DFT results

Q: What does HSE12+SOC give for hexagonal CaCuBi (P6_3mc)?
A: The calculated band-gap energy is 0.00 eV.

Q: What does hybrid DFT (HSE06) give for the (100) surface of tetragonal Ca2CuO2Cl2 (I4/mmm) (7.6 Å thin film)?
A: The calculated band-gap energy is 0.00 eV.
Experimentally, bulk Ca2CuO2Cl2 (I4/mmm) has a band gap of 2.0 eV (single crystal, 77 K, scanning tunnelling spectroscopy).

Task: estimate the HSE12s result for the (110) surface of ZrRuNiIn (F-43m) (9.0 Å film).
Answer: calculated band-gap energy 0.00 eV

Q: What does hybrid DFT (HSE06) give for the (010) surface of monoclinic Mg2CdZnSe4 (Cm) (8.3 Å thin film)?
A: The calculated band-gap energy is 3.16 eV.

Task: estimate the r²SCAN+D3(BJ)-ATM result for the (010) surface of orthorhombic UMoC2 (Pnma) (7.9 Å thin film).
Answer: calculated band-gap energy 0.00 eV

Task: estimate the PBEsol+DMFT result for rhombohedral Ti2SiN (R-3m).
Answer: calculated band-gap energy 0.00 eV

Q: What does hybrid DFT (HSE06) give for Cu4In4Se7S (Imm2)?
A: The calculated band-gap energy is 0.78 eV.

Q: What does hybrid DFT (HSE06) give for the (100) surface of orthorhombic Ag2GeO3 (Cmc2_1) (9.7 Å thin film)?
A: The calculated band-gap energy is 2.14 eV.
Measurements on bulk Ag2GeO3 (phase not stated) find a band gap of 1.8 eV.

Task: estimate the DFT (r2SCAN) result for V2Te3 (R-3) (remark: not the ground state).
Answer: calculated band-gap energy 0.00 eV

Q: What does hybrid DFT (HSE06) give for the (110) surface of Ti4Al5 (I4/mmm) (6.1 Å film)?
A: The calculated band-gap energy is 0.00 eV.

Q: What does DFT-PBEsol give for the (010) surface of orthorhombic Co3Si (Cmcm) (3.7 Å thin film)?
A: The calculated band-gap energy is 0.00 eV.
Measurements on bulk Co3Si (phase not stated) find a band gap of 0 eV (metallic, no gap).

Q: What does DFT (LDA) give for Au7In2Ga2 (C2/m)?
A: The calculated band-gap energy is 0.00 eV.

Q: What does hybrid DFT (HSE06) give for tetragonal GaAs (P4_2/mnm)?
A: The calculated band-gap energy is 1.32 eV.
In experiments on GaAs (zincblende, F-43m), the band gap is 1.43 eV.

Q: What does hybrid DFT (HSE06) give for Li3AlGa2S6 (Cm)?
A: The calculated band-gap energy is 2.44 eV.

Q: What does DFT (LDA) give for a sheet of CrSiTe3 (R-3) (1 layer) (remark: doubtful: the k-points may have missed a band edge, or a crossing of bands)?
A: The calculated band-gap energy is 0.56 eV.
When bulk CrSiTe3 (layered rhombohedral R-3) is measured, the band gap is 0.4 eV (single crystal, 300 K, UV-visible absorption).

Task: estimate the DFT (LDA) result for triclinic BiTeSeCl4 (P-1).
Answer: calculated band-gap energy 1.28 eV